DFT results

rhombohedral FeVO3 [R3c], +3% (0001) biaxial strain | PBEsol (remark: doubtful) | electronic DOS in a window of about ±0.2 eV centered on the Fermi energy: 0.635 states/eV per atom | spin polarization near E_F: -100 % | maximum local spin moment: 3.640 Bohr magnetons | E(ε) − E(0): 15.02 meV per atom | avg. in-plane stress (+ = tension): 8.254 GPa
cubic SiO2 [P213] | LDA | theoretical band gap: 6.0 eV [experimental value: SiO2 (amorphous, fused silica): band gap 9.0 eV (298 K)]
hexagonal TaVCo6 [P-6m2] | r2SCAN | average volume per atom: 11 Å3/atom
rhombohedral Al2PAs [R3m] | MS2 | formation energy from the elements: -0.7 eV atom⁻¹
monoclinic IrPd7Ge2Si6 [Pm] | r2SCAN | average volume per atom: 15 Å3/atom
MoS2, free-standing 2D crystal, in-plane ε_xx = ε_yy = +2.4% | r2SCAN | lowest optical-branch frequency at the BZ center (negative for an imaginary mode): 274.8 cm^-1
trigonal Ta2WMo2C5 [P3m1] | PET-OMAD-S (machine-learned potential) | formation energy from the elements: -0.3 eV atom⁻¹
trigonal LaAgOS [P3m1], +3.6% [1-100] uniaxial strain, lateral dimensions fixed | PBEsol | E(ε) − E(0): 10.77 meV per atom | stress along the uniaxial loading direction (positive for tension): 4.486 GPa
monoclinic FePS3 [C2/m], +2.25% (001) biaxial strain | rVV10 | a-axis lattice constant: 6.084 Å | lattice parameter b: 10.58 Å | c-axis length: 6.640 Å | D_calc: 2.986 g/cm3 | mean nearest-neighbour (NN) spacing: 2.168 Å | distance from iron to the closest atom in its first coordination shell: 2.546 Å [experimental value: FePS3 (C2/m): a = 5.934, b = 10.294, c = 6.709 Å (single crystal, single-crystal XRD, on the paper's own axes); unstrained FePS3 (C2/m): density 3.1 g/cm³ (X-ray density, X-ray diffraction)]
rhombohedral Li2Cl3 [R-3c] | LDA | average volume per atom: 17 Å3/atom
trigonal TiCrC [P3m1] | LDA | electronic DOS in a window of about ±0.2 eV centered on the Fermi energy: 1.038 states/eV per atom | average electron speed at the Fermi level: 1.531 10⁵ m/s | spin polarization near E_F: -5.57 % | maximum local spin moment: 0.179 Bohr magnetons
half-Heusler ZrPdSn | PBE | lowest optical-branch frequency at the BZ center (negative for an imaginary mode): 167.5 cm^-1
monoclinic GePS3 [Pc] | vdW-DF2 (remark: doubtful: it includes the strain energy of another functional's geometry) | formation energy from the elements: -0.4 eV atom⁻¹
orthorhombic AuAg8In2Sb [Amm2], -1.6% (001) biaxial strain | PBE | electronic DOS in a window of about ±0.4 eV centered on the Fermi energy: 0.314 states/eV per atom | E(ε) − E(0): 2.758 meV per atom | avg. in-plane stress (+ = tension): -1.515 GPa
cubic TiO2 [Pa-3], at the lattice parameters of SnO2 | PBEsol | bulk modulus B_0: 120 GPa [experimental value: unstrained TiO2 (rutile, P42/mnm): bulk modulus 216 GPa (isothermal)]
rhombohedral CoMnO3 [R-3], (0001) in-plane biaxial strain of +1.6%, no out-of-plane cell relaxation | PBEsol (remark: not the ground state) | mean nearest-neighbour (NN) spacing: 1.927 Å | distance from manganese to the closest atom in its first coordination shell: 1.910 Å | distance from Mn to its farthest first-shell neighbor: 1.939 Å
cubic Sr2HfZrO6 [Fm-3m] | r²SCANh | theoretical minimum direct energy gap: 4.949 eV
hexagonal LaCl3, pressurized to 4 GPa | revPBE | theoretical minimum direct energy gap: 4.161 eV [experimental value: LaCl3 (P63/m) at ambient pressure: band gap 7.0 eV]
fluorite CaF2, (001) in-plane biaxial strain of +2%, no out-of-plane cell relaxation | PBE (remark: without LO-TO splitting) | maximum zone-center phonon frequency (no LO-TO splitting): 301 cm^-1 [experimental value: unstrained CaF2 (fluorite, Fm-3m): highest zone-centre phonon 323 cm⁻¹ (single crystal, 300 K, Raman spectroscopy)]
trigonal Co2PtSi6 [P-3m1] | SevenNet-0 (machine-learned potential) (remark: without LO-TO splitting) | maximum zone-center phonon frequency (no LO-TO splitting): 411 cm^-1
trigonal GeV2C2Sn [P3m1] | rev-vdW-DF2 | formation energy from the elements: 0.3 eV atom⁻¹
BN, free-standing 2D crystal, in-plane ε_xx = ε_yy = +2% | LDA | E(ε) − E(0): 23.26 meV per atom | average in-plane stress (tensile positive): 6.636 N/m
trigonal HfWC2 [P3m1] | PBE | electronic DOS in a window of about ±0.4 eV centered on the Fermi energy: 0.336 states/eV per atom
monoclinic Ga3Se2S [Cm] | PBE+D3(BJ) (remark: doubtful) | D_calc: 4.702 g/cm3